Task: estimate the AM05 result for RbNa<sub>3</sub>F<sub>4</sub> (rubidium sodium fluoride) (#221).
Answer: volume 16.3 Å³/atom

Q: What does DFT (PBEsol) give for In<sub>2</sub>PAs (#25)?
A: The lattice constant a is 4.234 Å, the lattice constant b is 4.234 Å and the lattice constant c is 17.92 Å.

Task: estimate the DFT (LDA) result for a neutral vacancy on the O sublattice (site 3 of 3) in Sn<sub>3</sub>GeO<sub>8</sub> (#71) (24-atom cell, from the pure elements).
Answer: defect formation energy 4.33 eV

Q: What does DFT (LDA) give for cubic perovskite MnRbF<sub>3</sub> (#221)?
A: The largest spin moment on one atom is 4.310 μB.

Q: What does DFT (PBEsol) give for Zn<sub>2</sub>SSe (#8)?
A: The energy of formation is -0.74 eV/atom.

Q: What does PET-OMAD-S (machine-learned potential) give for the (100) surface of PtCu6 (C2/m) (4.3 Å film)?
A: The surface energy is 1.78 J/m2.

Task: estimate the DFT (LDA) result for a (100)-oriented surface of TiZrGeSi<sub>3</sub> (#5) (6.5 Å film).
Answer: work function 4.32 eV

Task: estimate the optB86b-vdW result for a substitutional Na impurity at the Hf site in C15 W<sub>2</sub>Hf (1 in 8).
Answer: density of states within about 0.4 eV of the Fermi level 0.620 states/eV per atom

Task: estimate the DFT (PBE) result for the (11-20) surface of Hf2NP (R-3m) (6.8 Å film).
Answer: mean distance to the nearest neighbour 2.274 Å, distance between the film's outermost nuclei 5.774 Å and shortest distance between two atoms 2.161 Å

Task: estimate the DFT (PBE) result for Ga substituting for Si (next to 2 Nb, 5 Si and 3 W) in NbWSi4 (C2/m) (12.5% Ga).
Answer: lattice constant a 8.775 Å, lattice constant b 3.261 Å, lattice constant c 6.539 Å, mean distance from the doped site to its 10 nearest neighbours 2.696 Å and change in volume per atom 1.787 %

Task: estimate the DFT (PBEsol) result for a (010)-oriented surface of Li<sub>2</sub>CuO<sub>2</sub> (lithium copper oxide) (#71) (3.7 Å film).
Answer: mean distance to the nearest neighbour 1.883 Å, distance between the film's outermost nuclei 1.848 Å and shortest distance between two atoms 1.868 Å

Task: estimate the DFT (r2SCAN) result for AlBN<sub>2</sub> (#115).
Answer: highest zone-centre vibration of the computed cell 951.5 cm⁻¹

Task: estimate the PET-OMat-S (machine-learned potential) result for P substituting for N in rock-salt ZrN (Fm-3m) (1 in 16).
Answer: substitution energy 2.93 eV

Q: What does DFT (PBEsol) give for Zr<sub>2</sub>Hf<sub>2</sub>CN<sub>3</sub> (#166)?
A: The density of states within about 0.4 eV of the Fermi level is 0.252 states/eV per atom.

Task: estimate the DFT (LDA) result for a (001)-oriented surface of Pd-Ni compound PdNi (#12) (17.3 Å film).
Answer: density of states within about 0.2 eV of the Fermi level 1.620 states/eV per atom, spin polarisation near the Fermi level -76.14 % and largest spin moment on one atom 0.814 μB

Task: estimate the DFT (r2SCAN) result for a freestanding sheet of stage-2 LiC<sub>12</sub> (2 layers).
Answer: work function 3.28 eV

Q: What does HSE06@PBE give for MgZn<sub>5</sub>O<sub>6</sub> (magnesium zinc oxide) (#156)?
A: The calculated widest gap near the Fermi level is 2.702 eV and the calculated gap between filled and empty levels is 2.702 eV.

Task: estimate the r2SCAN+D3(BJ) result for a freestanding sheet of Bi<sub>3</sub>SbTe<sub>6</sub> (#6) (2 layers).
Answer: cleavage energy 0.32 J/m2

Q: What does HSE06@PBE give for Cd<sub>2</sub>SnO<sub>4</sub> (cadmium tin oxide) (#55)?
A: The calculated widest gap near the Fermi level is 1.811 eV and the calculated gap between filled and empty levels is 1.811 eV.

Q: What does PET-OMat-S (machine-learned potential) give for a (110)-oriented surface of Fe-Co-Pd compound Fe<sub>2</sub>CoPd (#123) (3.8 Å film)?
A: The surface energy is 1.97 J/m2.

Q: What does r2SCAN+rVV10 give for a freestanding sheet of Cr<sub>3</sub>InO<sub>4</sub>Cl<sub>4</sub> (#25) (1 layer) (remark: doubtful: it includes the strain energy of another functional's geometry)?
A: The energy of formation is -1.91 eV/atom.

Task: estimate the DFT (PBE) result for a neutral Mo antisite on the Sc site in Sc-Ta-Mo compound ScTaMo<sub>4</sub> (#216) (24-atom cell, from the pure elements).
Answer: defect formation energy 1.48 eV

Task: estimate the DFT (PBE) result for ZnSiN<sub>2</sub> (#156).
Answer: mean electron mass 0.24 m_e

Q: What does DFT (PBEsol) give for the (110) surface of RuNiAl2 (P4/mmm) (4.2 Å film)?
A: The work function is 4.84 eV.

Q: What does DFT (PBEsol) give for a neutral vacancy on the Si sublattice (site 7 of 15) in GeSi<sub>15</sub> (#8) (48-atom cell) (remark: doubtful: the moment doesn't fit the electron count, so bands are partly filled on this k-mesh)?
A: The net spin moment of the cell is 0.750 μB and the largest spin moment on one atom is 0.113 μB.

Task: estimate the DFT (LDA) result for a (100)-oriented surface of In-Al compound In<sub>6</sub>Al (#12) (17.5 Å film) (remark: doubtful: it includes the strain energy of another functional's geometry).
Answer: surface energy 0.51 J/m2

Task: estimate the DFT (PBEsol) result for MgZn<sub>2</sub>O<sub>3</sub> (magnesium zinc oxide) (#164) (under +3% of biaxial strain in the (0001) plane ({111} on the underlying cubic axes)).
Answer: calculated widest gap near the Fermi level 1.711 eV and calculated gap between filled and empty levels 1.711 eV
When MgZn2O3 (alloy, P63mc) is measured, the band gap is 3.99 eV (film, optical transmission).

Q: What does DFT (LDA) give for NbWB<sub>2</sub> (niobium tungsten boride) (#38)?
A: The density of states within about 0.2 eV of the Fermi level is 0.365 states/eV per atom and the mean Fermi velocity is 6.004 10⁵ m/s.

Task: estimate the r2SCAN+D3(BJ) result for a substitutional Bi impurity at the Te site in PtTe (platinum telluride) (#166) (1 in 14) (remark: doubtful).
Answer: substitution energy 0.37 eV

Task: estimate the DFT (r2SCAN) result for a freestanding sheet of Pt<sub>2</sub>SnS<sub>3</sub>Se<sub>3</sub> (remark: doubtful).
Answer: electron affinity 4.56 eV

Task: estimate the DFT (PBEsol) result for C substituting for N (site 1 of 7) in Y2Sc2In3N7 (Imm2) (14.3% C).
Answer: calculated gap between filled and empty levels 0.000 eV

Task: estimate the rev-vdW-DF2 result for a freestanding sheet of alpha-GeSe (#62) (1 layer).
Answer: ionization energy 4.67 eV
When GeSe (orthorhombic layered, Pnma) is measured, the ionisation energy is 5.48 eV (XPS).